compound & space group & system & functional & remark & result & measured \\
\hline
Cs$_2$ZnO$_2$ & Ibam, No. 72 & - & HSEsol & - & calculated least direct gap 3.54 eV; density 5.55 g/cm³; energy above competing phases 28 meV/atom & - \\
CsSr$_2$As & R$\bar{3}$m, No. 166 & - & r²SCAN+rVV10, from the Fermi surface & - & mean plasma frequency 2.02 eV & - \\
Sr2Y4Bi3O4Te & P4/mmm & - & r2SCAN & - & contrast of the reflectance between polarisations at 633 nm 26 points; redness a* less yellowness b* 41 & - \\
LiTi$_3$Pt$_2$O & Fd$\bar{3}$m, No. 227 & - & r2SCAN & with spin-orbit coupling & energy above competing phases 102 meV/atom & - \\
CsW$_2$(NO$_2$)F$_{14}$ & Pa$\bar{3}$, No. 205 & (110) surface & r²SCAN+rVV10 & perhaps lowered by a distortion & surface energy 0.23 J/m2 & - \\
Ba$_2$SnTaO$_6$ & Fm$\bar{3}$m, No. 225 & - & r2SCAN & - & net moment 0.00 μB/atom & - \\
Ti5Ge2Si & I4/mcm & - & r2SCAN & - & volume 15.6 Å³/atom & - \\
HfAl$_2$ & Fd$\bar{3}$m, No. 227 & - & r2SCAN & - & energy of formation -0.51 eV/atom & - \\
Mg$_3$ZnO$_4$ & Pm$\bar{3}$m, No. 221 & - & a fit to the RPA's screening (on r²SCAN's bands) & - & inverse range of the screening 1.46 Å⁻¹ & - \\
CsCuO$_2$ & R$\bar{3}$, No. 148 & - & r²SCAN+U & - & shear modulus 10 GPa; Young's modulus 26 GPa & - \\
MgCl$_2$ (magnesium chloride) & Fd$\bar{3}$m, No. 227 & (110) surface & r2SCAN & - & surface energy 0.34 J/m2 & - \\
ZrBeP & P63/mmc & - & r2SCAN & - & energy of formation -0.89 eV/atom & - \\
pyrite-type nickel fluoride & - & - & r2SCAN & - & volume 10.1 Å³/atom & NiF2 (P42/mnm): volume 11.11 Å³/atom (diffraction) \\
Cs8Ag3 & P-3m1 & (01-15) surface & r2SCAN & perhaps lowered by a distortion & surface energy 0.12 J/m2 & - \\
ScSe (scandium monoselenide) & P6$_3$/mmc, No. 194 & (10$\bar{1}$0) surface & r2SCAN & - & surface energy 0.72 J/m2 & - \\
MgZr$_6$In & Fm$\bar{3}$m, No. 225 & - & r2SCAN & - & energy of formation -0.14 eV/atom & - \\
Ta$_9$IrSb$_2$ & P$\bar{4}$m2, No. 115 & - & r²SCAN+rVV10 & - & density 16.12 g/cm³; energy above competing phases 40 meV/atom; cohesive energy 7.62 eV/atom; states at Fermi level 0.63 per eV per atom & - \\
InS (indium monosulfide) & R3m, No. 160 & - & r²SCAN+rVV10 & - & energy of formation -0.69 eV/atom & InS (Pnnm): formation enthalpy -138.1 kJ/mol (298.15 K) \\
MnGe$_3$O$_8$ & Cmmm, No. 65 & temperature: 300, mass of: Mn, mass: 28.0 & Boltzmann equation in r²SCAN, with Mn's mass set to 28 & without scattering by spins & lattice thermal conductivity along b at 300 K by the Boltzmann equation in r2SCAN, with one element's mass changed 30.74 W/(m K); lattice thermal conductivity along c at 300 K by the Boltzmann equation in r2SCAN, with one element's mass changed 44.13 W/(m K) & - \\
LaY$_3$Rh$_3$PtSbTe$_3$ & Amm2, No. 38 & temperature: 600, bands: hse06, carriers: holes, doping: 19 & r²SCAN's bands fitted to HSE06's (with spin-orbit coupling) & - & band gap of the bands used, in HSE06 with spin-orbit coupling 0.76 eV & - \\
Bi$_{12}$WMo$_3$Te$_2$O$_{36}$ & P1, No. 1 & - & r2SCAN & - & energy of formation -1.59 eV/atom & - \\
Co$_7$NiSi$_{16}$ & Fm$\bar{3}$m, No. 225 & - & r2SCAN & - & density 5.08 g/cm³; energy above competing phases -1 meV/atom; cohesive energy 5.10 eV/atom; states at Fermi level 0.31 per eV per atom & - \\
Ba4LaO4 & I4/m & - & r2SCAN & - & bulk modulus 49 GPa & - \\
Ca$_2$CrRe$_2$O$_{12}$ & Pba2, No. 32 & - & r2SCAN & - & electronic permittivity by r2SCAN 2.82 & - \\